DFT results

With DFT-PBEsol, we obtain for Zr₂TiAuN (space group P4/mmm, No. 123) a ρ_calc of 9.159 g/cm3, an average distance from each atom to its closest neighbor of 2.303 angstrom, a lattice constant a of 4.432 angstrom, a cell length c of 4.074 angstrom and an average Ti-site bond length (2 nearest neighbors) of 2.037 angstrom.
With DFT (LDA), we obtain for CsKS (space group R-3m) a mean atomic volume of 36.0 Å³ per atom.
Calculations on Ti₃C₂Si MAX phase with vdW-DF2 yield a ΔE_f of -0.80 eV atom⁻¹.
With HISS, we obtain for NaInSnF₆ (space group P312, No. 149) an elastic stiffness coefficient c13 of 14.28 GPa, an elastic stiffness coefficient c33 of 22.77 GPa, an elastic stiffness coefficient c44 of 7.22 GPa, a VRH Poisson's ratio of 0.345, a polycrystalline P-wave velocity of 2.933 km/s and an aggregate shear-wave velocity V_S of 1.425 km/s.
With PET-OMat-S (machine-learned potential), we obtain for Hf₂TaWSi₂ (space group P4̄m2, No. 115) a highest phonon frequency at q = 0 for the cell used in the calculation of 359.3 cm⁻¹.
With MACE-MPA-0 (machine-learned potential), we obtain for Mg₂ScPt₃ (space group P4/mmm, No. 123) a ΔE_f of -1.00 eV atom⁻¹.
With r2SCAN+D3(BJ)-ATM, we obtain for AlN (space group Fm-3m) (remark: without LO-TO splitting) a highest Γ-point phonon frequency of 476 cm⁻¹. Experiment gives AlN (F-43m) a highest zone-centre phonon of 646 cm⁻¹ (film, infrared spectroscopic ellipsometry).
Calculations on Zr₄NiCo (space group I422, No. 97) with WC yield an electronic density of states near the Fermi level (within about 0.2 eV) of 1.214 states/eV per atom.
With hybrid DFT (HSE06), we obtain for Cs2ZrCl6 (space group P-3m1) (+1% uniaxial strain along [1-100]) (remark: without LO-TO splitting) a highest Γ-point phonon frequency of 320 cm⁻¹.
With DFT (LDA), we obtain for GaAlTeS (space group P3m1, No. 156) ((0001) biaxial strain, ε = -0.8%) a strain energy of 1.104 meV/atom and an avg. in-plane stress (+ = tension) of -0.860 GPa.
Calculations on Y3GaN (space group Pm-3m) (+1.6% uniaxial strain along [001], other dimensions held) with DFT (r2SCAN) yield a ρ_0 × λ (∥ c) of 21.91 10⁻¹⁶ Ω m², a strain energy of 3.297 meV/atom and a uniaxial tensile stress (negative in compression) of 2.997 GPa.
Calculations on zircon-type HfSiO₄ ((001) biaxial strain, ε = -3%) with DFT (r2SCAN) yield a lattice constant a of 6.384 angstrom, a cell length c of 6.100 angstrom, a ρ_calc of 7.228 g/cm3, an average distance from each atom to its closest neighbor of 1.685 angstrom, a distance from hafnium to the closest atom in its first coordination shell of 2.049 angstrom and a maximum first-shell Hf–neighbour separation r_max of 2.296 angstrom. When HfSiO4 (zircon-type tetragonal, I41/amd) is measured, a = 6.571, c = 5.972 Å (ceramic, 300 K, X-ray diffraction). When unstrained HfSiO4 (hafnon, zircon type, I41/amd) is measured, the density is 7 g/cm³.
Calculations on Nb₂WCN₂ (space group Amm2, No. 38) with DFT-PBEsol yield a mean atomic volume of 10.6 Å³ per atom.
Calculations on Na2CdSTe (space group P3m1) (+1.12% shear strain between [1-100] and [0001]) with rVV10 yield a strain energy of 0.145 meV/atom and a τ of 0.157 GPa.
With r2SCAN+D3(BJ), we obtain for MgZnPb₂Br₈ (space group C2/m, No. 12) (-4.5% [010] uniaxial strain) (remark: without LO-TO splitting) a highest Γ-point phonon frequency of 244 cm⁻¹.
Calculations on HgZn3S3Te (space group R3m) with DFT-PBEsol (remark: without LO-TO splitting) yield a highest Γ-point phonon frequency of 320 cm⁻¹.